HSE06@PBE gives ordered Al0.75In0.25N (Cm, #8) (+1.5% uniaxial strain along [010], other dimensions held) a theoretical band gap of 3.49 eV.
MACE-MPA-0+D3(BJ) (machine-learned potential) predicts that NbN (I41md) has a Hill-averaged shear modulus G_H of 179.2 GPa, a Hill-averaged Young's modulus of 467.6 GPa, a C11 of 702.4 GPa, a C12 of 265.5 GPa, a C13 of 253.3 GPa and a C33 of 644.3 GPa. When NbN (phase not stated) is measured, the shear modulus is 156 GPa (isotropic average). When NbN (ε, hexagonal, P63/mmc) is measured, the Young's modulus is 480 GPa.
DFT (PBE) predicts that NbTaAsP (Imm2, #44) (+1% uniaxial strain along [100]) has a volume per atom of 16.8 Å3/atom.
SevenNet-0 (machine-learned potential) gives a nanosheet of zirconium nitride chloride (ZrNCl) (+1.5% uniaxial strain in its plane, at right angles to a shortest lattice vector, other dimensions held) (remark: without LO-TO splitting) a highest-frequency Γ mode without LO–TO splitting of 537 1/cm.
HSE06@PBE gives GaBN2 (Aem2, #39) a theoretical smallest direct gap of 4.556 eV.
MACE-MPA-0 (machine-learned potential) predicts that ordered Hf0.25Ti0.75N (Cmmm, #65) has a volume per atom of 10.2 Å3/atom.
LAK predicts that AlScY6N8 (P2/m, #10) has a harmonic mean of the directional hole effective masses of 0.410 m0.
MACE-MPA-0 (machine-learned potential) predicts that Sn2Ni3Sb2 (C2/m, #12) (+3% uniaxial strain along [001]) has a volume per atom of 18.7 Å3/atom.
PET-MAD-S 1.6 (machine-learned potential) gives ordered LuAs0.75P0.25 (Pm-3m, #221) a longitudinal sound velocity v_l (polycrystalline) of 4.532 km/s, a polycrystalline transverse sound velocity of 2.805 km/s and a θ_D from elastic constants of 327.3 K.
DFT (PBE) predicts that Al6Co2Pt (P4/mmm, #123) has a lattice parameter a of 4.196 Å, a cell parameter along the c axis of 8.135 Å, a D_calc of 5.504 g/cm3, an average nearest-neighbor distance ⟨d_NN⟩ of 2.478 Å, a min. Al–1NN distance of 2.467 Å and a largest Al–ligand distance in the first coordination shell of 2.967 Å.
DFT-LDA gives calcite-type iron borate (spins ferromagnetic) (remark: doubtful: it includes the strain energy of another functional's geometry) a formation energy per atom of -1.95 eV per atom.
EAM (force field) predicts that NiCo2Cu (P-6m2, #187) has an incompressibility of 158 GPa.
DFT (PBEsol) predicts that VTaO5 (Pmm2, #25) has a formation energy per atom of -2.60 eV per atom.
DFT (PBEsol) gives PbF2 (P41212) a volume per atom of 17.7 Å3/atom. Experiment gives PbF2 (Fm-3m) a volume of 18.02 Å³/atom (diffraction).
r2SCAN meta-GGA predicts that manganese titanate-II (remark: not the ground state; doubtful: it includes the strain energy of another functional's geometry) has a formation energy per atom of -2.81 eV per atom. In experiments on MnTiO3 (R-3), the formation enthalpy is -2.8161 eV/atom (298 K).
rSCAN predicts that a nanosheet of MoSeTe (remark: doubtful) has an EA of 3.69 eV.
WC predicts that gallium niobate (GaNbO4) (Cmmm, #65) has a theoretical band gap of 1.55 eV.
DFT (PBEsol) predicts that bcc Fe (Im-3m) has a lattice parameter a of 2.788 Å, a D_calc of 8.561 g/cm3 and an average nearest-neighbor distance ⟨d_NN⟩ of 2.414 Å. As measured, it has a = 2.866 Å (bcc, ferrite phase in carbon steel) and a density of 7.87 g/cm³ (α, bcc, 298 K).
DFT (PBE) gives cubic tungsten trioxide a formation energy per atom of -2.14 eV per atom. Measurements on it find a formation enthalpy of -843 kJ/mol (ReO3 type).
SevenNet-l3i5 (machine-learned potential) gives alpha-thorium (started as fcc) a longitudinal sound velocity v_l (polycrystalline) of 2.660 km/s, a polycrystalline transverse sound velocity of 1.313 km/s and a θ_D from elastic constants of 138.0 K. In experiments on Th (Fm-3m), the longitudinal speed of sound is 2850 m/s (fcc), the transverse speed of sound is 1.56 km/s (polycrystal, 293 K) and the Debye temperature is 163 K (0 K, from elastic constants).
optB88-vdW gives a nanosheet of GaAl2InSe6 (+3.6% biaxial strain in its plane) (remark: doubtful) an EA of 5.65 eV.
DFT (PBE) predicts that ordered Mg0.6Zn0.4O (R-3m, #166) (-1.5% uniaxial strain along [0001]) has an avg. transverse strain ε_T of 0.332 %.
PBEsol+D3 predicts that Sb4SeTe5 (Cm) (at 2 GPa) has a volume per atom of 28.9 Å3/atom.
DFT (PBE) gives CuPt-ordered InAs0.5Sb0.5 a lattice parameter a of 4.537 Å, a cell parameter along the c axis of 22.25 Å, a D_calc of 5.356 g/cm3 and an average nearest-neighbor distance ⟨d_NN⟩ of 2.731 Å.